Computed values

According to DFT (r2SCAN), cubic Li₃N [Pm3̄m] has a volume of 14 Å³/atom. Measurements on Li3N (P6/mmm) find a volume of 11.36 Å³/atom (diffraction).

According to MACE-MPA-0 (machine-learned potential), monoclinic Ga₃AlP₂As₂ [Cm] has a volume of 22 Å³/atom.

According to DFT (PBEsol), hexagonal Ta₄SiC₂Sb [P6̄m2] has an energy of formation of -0.5 eV/atom.

According to HISS, CoZnSn2O6 [R3] has a net moment of 0.3 μB/atom.

At the GAM level, orthorhombic HfZrTi₂Ta₄Ge₄ [Amm2] (remark: doubtful: the cell and its end members may not have kept one structure) shows an energy of mixing from HfTiTa2Ge2 and ZrTiTa2Ge2 in the I4mm structure of 0.333 meV/atom.

At the DFT (r2SCAN) level, trigonal Mn₆N [P3̄1m] (remark: doubtful: a missing or small moment may come from starting with too little spin, or none) shows an energy of formation of 0.3 eV/atom.

At the MACE-MPA-0 (machine-learned potential) level, orthorhombic WP₂ (remark: without LO-TO splitting) shows a top optical phonon of 432 cm-1. In the lab, it shows a highest zone-centre phonon of 550 cm⁻¹ (single crystal, Raman scattering).

At the HSE12s level, rhombohedral ordered HfAs₀.₅P₀.₅ [R3m] shows a density of states within about 0.2 eV of the Fermi level of 0.095 states/eV per atom.

According to DFT (r2SCAN), SrB2PtO6 [R-3] (+3% biaxial strain in the (11-20) plane) has a theoretical smallest direct gap of 2.716 eV.

At the DFT (PBEsol) level, tetragonal NbCo₂Ni [P4/mmm] shows a lowest optical phonon at the zone centre (negative if imaginary) of 177.8 cm⁻¹.

According to hybrid DFT (HSE06), TiAu4 [I4/m] (+1.5% uniaxial strain along [100], other dimensions held) has a density of states within about 0.2 eV of the Fermi level of 0.330 states/eV per atom, an energy relative to the unstrained cell of 2.194 meV/atom and a uniaxial stress, positive in tension of 2.817 GPa.

According to DFT (PBEsol), Sr2MgSb2 [Cmc21] has a transverse speed of sound in a polycrystal of 2.101 km/s and an elastic Debye temperature of 216.5 K.

According to DFT (PBEsol), In3GaP3As [Amm2] (+3% biaxial strain in the (001) plane, other dimensions held) has an energy relative to the unstrained cell of 19.23 meV/atom and a mean in-plane stress, positive in tension of 3.881 GPa.

At the rev-vdW-DF2 level, tetragonal Hg₂GeSiBi₄ [I4̄] (remark: without LO-TO splitting) shows a top optical phonon of 263 cm-1.

At the PET-OMat-S (machine-learned potential) level, hexagonal Pt₂Si shows a volume of 15 Å³/atom. In experiments on Pt2Si (I4/mmm), the volume is 15.49 Å³/atom (diffraction).

According to hybrid DFT (HSE06), Cs2TlInTe2 [Pm] has a theoretical band gap of 1.6 eV.

According to DFT (PBEsol), hexagonal ordered KSe₀.₅S₀.₅ [P6₃mc] ((0001)-plane biaxial strain: +3%) has a theoretical band gap of 1.2 eV.

At the PET-MAD-S 1.6 (machine-learned potential) level, tetragonal Pd₂CuAl₄ [P4/mmm] (remark: without LO-TO splitting) shows a top optical phonon of 327 cm-1.

According to r2SCAN+SOC, tetragonal IrCu₇ [P4/mmm] has a volume of 12 Å³/atom.

According to PET-OMat-S (machine-learned potential), Sc2LaSi6 [P6/mmm] has a lowest optical phonon at the zone centre (negative if imaginary) of -69.30 cm⁻¹.

According to optB86b-vdW, orthorhombic Sc₂Pt₄ZnCd [Cmmm] has a density of states within about 0.4 eV of the Fermi level of 0.345 states/eV per atom.

According to PET-OMat-S (machine-learned potential), Ta3NbNi2 [Fmm2] has a lowest optical phonon at the zone centre (negative if imaginary) of 94.81 cm⁻¹.

At the hybrid DFT (HSE06) level, monoclinic PdAg₅ [P2/m] shows a theoretical band gap of 0.0 eV.

According to DFT (LDA), rhombohedral NiZnSn₂O₆ [R3] (remark: doubtful: the gap is so narrow that the bands may be inverted) has a mean electron mass of 0.21 m_e.

At the DFT (LDA) level, Sc5SbBi4 [Immm] shows an energy of formation of -0.9 eV/atom.

According to DFT (PBEsol), monoclinic SrCaCdS₃ [C2/c] has a density of 4.069 g/cm³, a mean distance to the nearest neighbour of 2.760 Å, a lattice constant a of 7.000 Å, a lattice constant b of 11.92 Å, a lattice constant c of 6.990 Å and a β of the conventional cell of 109.8 °.

According to DFT (r2SCAN), monoclinic Zr₂CrMn₂Fe [C2/m] (remark: doubtful) has an energy of formation of -0.1 eV/atom.

According to PET-OMAD-S (machine-learned potential), rhombohedral Cs₃Ag₃P₂ [R3̄m] has a bulk modulus of 22 GPa.

At the DFT (LDA) level, monoclinic Ga₄SeS₃Te₂ [Cm] (remark: doubtful) shows a mean electron mass of 0.33 m_e.

At the hybrid DFT (HSE06) level, monoclinic Cu₅Au [C2/m] (constrained to the Cu₅In lattice) shows a density of states within about 0.2 eV of the Fermi level of 0.226 states/eV per atom.

At the hybrid DFT (HSE06) level, monoclinic BeCdSn₂SbAs₃ [Cm] shows an energy of mixing from BeCdSn2As4 and BeCdSn2Sb4 in the I-42m structure of 13.88 meV/atom.

At the DFT (PBEsol) level, tetragonal Ti₂WCu [P4/mmm] shows a theoretical band gap of 0.0 eV.